| Formula | Space group | Case | Theory | Remark | Result | experiment |
|---|---|---|---|---|---|---|
| (1 1 0) Lu₂Zr₂O₇ surface | C2/m, monoclinic | 10.9 Å thin film | r2SCAN+rVV10 | - | electron affinity 2.91 eV | - |
| (1 1 0) Y₅Au₄Al surface | P4/mmm, tetragonal | 5.0 Å thin film | HSE06 | doubtful | density of states within about 0.2 eV of the Fermi energy 0.843 states/eV per atom | - |
| Sn₃Ge₃Si | Imm2, orthorhombic | - | HSE06 | - | density of states within about 0.4 eV of the Fermi energy 0.038 states/eV per atom | - |
| Sc4InN3 | P63/mmc | neutral Sc interstitial, 48-atom cell, from the pure elements | r2SCAN | - | E_form 2.90 eV | - |
| (1 0 1) MnAu₄Ag surface | P4/mmm, tetragonal | 12.5 Å thin film | vdW-DF-C09 | not the ground state; doubtful | electron spin polarization in an energy window around E_F -21.21 % | - |
| CaLaPt2Ni6B2 | P6/mmm | neutral B vacancy, 36-atom cell | PBEsol | - | density of states within about 0.4 eV of the Fermi energy 0.656 states/eV per atom | - |
| In4BSb5 | Cm | neutral O interstitial, 30-atom cell, from the pure elements | PBEsol | - | E_form -2.98 eV | - |
| Mg₄Zn₃ | P6/mmm, hexagonal | Ag(Mg) (14-fold site), 1 out of 24 | r2SCAN | - | density of states within about 0.4 eV of the Fermi energy 0.298 states/eV per atom | - |
| Sr₃InRhO₆ | R-3c, rhombohedral | Sn(Rh), 1 out of 4 | r2SCAN | - | ΔE_sub 0.29 eV | - |
| Au₃Ag₂In₃ | C2/m, monoclinic | Mg(In) (next to 4 Ag and 6 Au), 1 out of 9 | MACE-MPA-0 (machine-learned potential) | - | ΔE_sub -0.75 eV | - |
| BiSb3Te3S3 | Pm | - | HSE06 | - | computed bandgap energy 0.78 eV | - |
| Ba₂YS₃ | P-3m1, trigonal | - | PET-OMAD-S (machine-learned potential) | - | average volume per atom 26.9 Å³/atom | - |
| Mn | P63/mmc | neutral Mn vacancy (site 2 of 2), 36-atom cell, from the pure elements | r2SCAN | - | E_form 2.65 eV | - |
| ordered Cd₀.₂Zn₀.₈Te | I-4, tetragonal | - | bond-order (force field) | - | min. optical phonon freq. at Γ (imag. as negative) 76.29 cm-1 | - |
| Ba7Bi3O2 | I4/mmm | - | r2SCAN | - | cell parameter a 5.368 Å; c-axis lattice parameter 29.64 Å | - |
| ordered Sn₀.₀₆₂₅Si₀.₄₃₇₅Ge₀.₅ | Amm2, orthorhombic | neutral V(Si) (site 3 of 4), 48-atom simulation cell | PBEsol | doubtful: it relaxed to a cell whose proportions differ from the given one's by over 8% | computed gap between the highest occupied and lowest unoccupied levels 0.000 eV | - |
| AgIn₄Bi | Pm, monoclinic | - | PBEsol | - | cell parameter a 6.505 Å; unit-cell parameter b 3.382 Å; c-axis lattice parameter 6.903 Å; angle β between the conventional lattice vectors a and c 93.94 deg | - |
| TaCo4Al3 | I4/mmm | (100) surface, 10.2 Å film | HSE06 | doubtful: it includes the strain energy of another functional's geometry | specific surface energy 2.11 J/m2 | - |
| chalcopyrite ZnGeP2 | I-42d | - | r2SCAN | - | polycrystalline shear modulus in the Voigt-Reuss-Hill approximation 55.36 GPa; polycrystalline Young's modulus (Hill) 136.3 GPa; C11 135.6 GPa; C12 57.41 GPa; C13 59.50 GPa; C33 135.5 GPa | - |
| Ta₃Al₂C | P4₁32, cubic | - | MACE-MPA-0 (machine-learned potential) | - | heat of formation -0.48 eV/atom | - |
| MoI₃ (molybdenum(III) iodide) | Pmmn, orthorhombic | Se(I) (site 2 of 4), 1 out of 24 | N12 | - | total spin magnetic moment of the cell 0.989 Bohr magnetons | - |
| wolframite-type magnesium wolframate | P2/c, monoclinic | Ni(Mg), 1 out of 8 | r2SCAN+rVV10 | - | ΔE_sub 4.01 eV | - |
| (1 1 0) ordered La₂AsTe₀.₅S₀.₅ surface | Imma, orthorhombic | 12.2 Å thin film | r2SCAN | - | density of states within about 0.2 eV of the Fermi energy 0.371 states/eV per atom | - |
| ordered Ba₂Al₀.₅In₀.₅SnAs | Pm, monoclinic | - | r2SCAN | - | heat of formation -0.92 eV/atom | - |
| (1 1 0) ZrNiCuAl surface | F-43m, cubic | 4.3 Å thin film | HSE06 | - | electron affinity 3.65 eV | - |
| La4SSe5 | Immm | - | PET-OMat-S (machine-learned potential) | - | heat of formation -1.99 eV/atom | - |
| ordered PtSe₁.₆Te₀.₄ | P-1, triclinic | Sb(Se) (site 1 of 4), 1 out of 16 | HSE06+D3(BJ) | - | density of states within about 0.4 eV of the Fermi energy 0.148 states/eV per atom | - |
| Ti₁₁PbAl₄O₂ | Pm, monoclinic | pair in the far arrangement | LDA | - | computed gap between the highest occupied and lowest unoccupied levels 0.000 eV | - |
| Sr₂BiNbO₆ | R3, rhombohedral | neutral V(O) (4-fold site), 30-atom simulation cell | RS-DDH | doubtful | computed widest gap in the density of states around E_F 2.042 eV | - |
| zircon scandium orthovanadate | - | W(V), 1 out of 6 | r2SCAN-L | - | computed widest gap in the density of states around E_F 2.857 eV; computed gap between the highest occupied and lowest unoccupied levels 0.000 eV | undoped ScVO4 (I41/amd): optical gap = 3.49 eV (77 K, lowest band of the luminescence excitation spectrum) |
| Hg5S2Te3 | I-4m2 | (100) surface, 8.9 Å film | r2SCAN | doubtful: the cells may differ in a second way, such as a distortion that only some of them made, so their differences needn't come from the stated change | ionisation energy 5.23 eV | - |
| ordered ZnS₀.₂₅Se₀.₂₅Te₀.₅ | I-4, tetragonal | O(Se), 1 out of 4 | r2SCAN | - | cell parameter a 5.764 Å; c-axis lattice parameter 11.41 Å; average of the 4 shortest interatomic distances from the doping site 2.066 Å; volume change per atom -3.694 % | - |